Calculated properties

At the DFT (PBEsol) level, LaIr3Si2 (P6/mmm) shows a DOS within ~0.2 eV of E_F of 0.250 states/eV per atom. At the DFT (PBE) level, antiperovskite BInSc₃ shows a DOS within ~0.2 eV of E_F of 0.957 states/eV per atom, a G_Hill of 55.01 GPa, an E_Hill of 133.6 GPa, an elastic constant C11 of 160.8 GPa, an elastic constant C12 of 36.49 GPa and an elastic constant C44 of 50.69 GPa. At the DFT (PBEsol) level, an atomically thin sheet of CrNb₂S₆ (remark: doubtful) shows a DOS within ~0.2 eV of E_F of 0.297 states/eV per atom. At the DFT (PBEsol) level, Sn2SbNbO6 (Pmm2) shows a DOS within ~0.2 eV of E_F of 0.238 states/eV per atom. At the DFT (r2SCAN) level, tetragonal Ag₃CuNi₂Sn₂ (P4̄m2) (biaxially strained by +1.6% in the (001) plane, cell otherwise fixed) shows a DOS within ~0.2 eV of E_F of 0.420 states/eV per atom. According to DFT (PBEsol), rhombohedral N₅Ti₂VZr₂ (R3m) (+3% [112̄0]/[0001] shear strain) has a DOS within ~0.2 eV of E_F of 0.471 states/eV per atom, a strain energy of 5.910 meV/atom and a σ_shear of 6.265 GPa. At the revPBE level, tetragonal NbSe₅Ta (I4mm) shows a DOS within ~0.2 eV of E_F of 0.537 states/eV per atom. According to PBEsol+SOC, orthorhombic CTeZn₃ (Pmmm) (under 8 GPa) has a DOS within ~0.2 eV of E_F of 0.204 states/eV per atom. Experiment gives FeO (Fm-3m) an ordered moment of 4.03 μB (for Fe, for the composition Fe₀.₉₉O, at 8 K, by neutron diffraction, on a powder). At the DFT (r2SCAN) level, cubic FeO (Fm3̄m) (ε_biax = +1.6% in the (111) plane) shows a DOS within ~0.2 eV of E_F of 0.620 states/eV per atom, a Fermi velocity averaged over the Fermi surface of 3.094 10⁵ m/s, a spin polarization P close to the Fermi level of -99.86 %, a maximum local spin moment of 3.680 μB, a strain energy of 3.406 meV/atom and a ⟨σ_∥⟩ (tension positive) of 3.581 GPa. At the GFN1-xTB (tight binding) level, tetragonal Se₂Ti (P4₂/nmc) (remark: doubtful) shows a DOS within ~0.2 eV of E_F of 1.926 states/eV per atom. According to DFT (PBE), MgIrAs2 (R3m) (at 6 GPa) has a DOS within ~0.2 eV of E_F of 0.500 states/eV per atom and a Fermi velocity averaged over the Fermi surface of 5.142 10⁵ m/s. At the optB86b-vdW level, monoclinic Si₄Ti₃Zr (Pm) shows a DOS within ~0.2 eV of E_F of 0.321 states/eV per atom.